Simulation summary

PBEsol run on half-Heusler TiNiSb finished: volume per atom = 16.9 Å3/atom; vs experiment: volume 16.87 Å³/atom (diffraction)
PBEsol run on In₄GaP₃Sb₂ (R3m, rhombohedral), -3% (112̄0) biaxial strain finished: volume per atom = 26.9 Å3/atom
LDA run on SiSn (Pm, monoclinic) finished: volume per atom = 25.7 Å3/atom
PET-OMat-S (machine-learned potential) run on ZrCo2 (Fd-3m) finished: volume per atom = 13.7 Å3/atom; vs experiment: volume 13.89 Å³/atom (diffraction)
PET-OMat-S (machine-learned potential) run on A15 vanadium-gallium, +2% (001) biaxial strain finished: volume per atom = 13.9 Å3/atom
r²SCAN run on CsAu₃Se₂ (P3̄m1, trigonal), -1.5% (101̄0) biaxial strain finished: volume per atom = 31.1 Å3/atom; vs experiment: unstrained CsAu3Se2 (P-3m1): volume 29.64 Å³/atom (diffraction)
r²SCAN+rVV10 run on Nb₂Mo₂Se₅Te₃ (Pm, monoclinic), uniaxially strained by -0.8% along [001] finished: volume per atom = 23.3 Å3/atom
PBE run on Hf₄AlN₃ (P6₃/mmc, hexagonal), +0.5% (0001) biaxial strain finished: volume per atom = 13.8 Å3/atom